Within r2SCAN+U, Ruddlesden–Popper Sr4Cr3O10 is found to have an average volume per atom of 11.9 A^3/atom.

Within r²SCAN, Sr2BN2F in Pnma, #62 is found to have an average volume per atom of 16.4 A^3/atom. As measured, it has a volume of 16.40 Å³/atom (diffraction).

A random solid solution of Zr0.5Th0.5Ge2 in Cmcm, #63 was studied in r²SCAN, where its average volume per atom equals 21.0 A^3/atom.

Within r2SCAN+rVV10, a random solid solution of CdSn0.5Si0.5As2 in I-42d, #122 is found to have an average volume per atom of 25.8 A^3/atom.